SrZrGe2O7 (space group C2) | r²SCAN | modulus of rigidity 52 GPa | elastic modulus (E) 136 GPa
chromium monoboride (space group Cmcm) | r²SCAN | modulus of rigidity 239 GPa | elastic modulus (E) 560 GPa
NbVB4 (space group P6/mmm) | r²SCAN | modulus of rigidity 234 GPa | elastic modulus (E) 555 GPa
CdBaAsF (space group P4/nmm) | r²SCAN+rVV10 | modulus of rigidity 29 GPa | elastic modulus (E) 74 GPa
LiIn3Sb2Te2 (space group P-4m2) | r²SCAN+rVV10 | modulus of rigidity 16 GPa | elastic modulus (E) 42 GPa
Fe$_4$Mn$_8$Y (space group Cm) | r²SCAN | modulus of rigidity 65 GPa | elastic modulus (E) 154 GPa
calcium-ferrite-type CaGa$_2$O$_4$ | r²SCAN+rVV10 | modulus of rigidity 106 GPa | elastic modulus (E) 269 GPa
AlAgGeTe$_4$ (space group I-4) | r²SCAN+rVV10 | modulus of rigidity 18 GPa | elastic modulus (E) 46 GPa
Nb$_2$CrMg$_2$O$_8$ (space group C2/c) | r²SCAN | modulus of rigidity 71 GPa | elastic modulus (E) 181 GPa
langasite-type Fe$_3$Ba$_3$SbSi$_2$O$_{14}$ | r²SCAN | modulus of rigidity 39 GPa | elastic modulus (E) 103 GPa
anhydrite II (calcium sulfate) | r²SCAN+rVV10 | modulus of rigidity 34 GPa | elastic modulus (E) 89 GPa; vs expt.: shear modulus 29.3 GPa (295 K, Voigt-Reuss-Hill average of measured elastic constants), Young's modulus 79 GPa (anhydrite)
Ga$_2$Zn$_3$CdCu$_2$S$_8$ (space group P1) | r²SCAN | modulus of rigidity 33 GPa | elastic modulus (E) 87 GPa
C15 NbCo2 (space group Fd-3m) | r²SCAN | modulus of rigidity 87 GPa | elastic modulus (E) 230 GPa; vs expt.: Young's modulus 290 GPa (nanoindentation)
Ta$_2$LaLi$_2$O$_7$ (space group I4/mmm) | r²SCAN | modulus of rigidity 73 GPa | elastic modulus (E) 181 GPa
Ga$_3$InAs$_4$ (space group P-43m) | r²SCAN+rVV10 | modulus of rigidity 41 GPa | elastic modulus (E) 103 GPa
AgCoPO4 (space group P-1) | r²SCAN+U | modulus of rigidity 34 GPa | elastic modulus (E) 91 GPa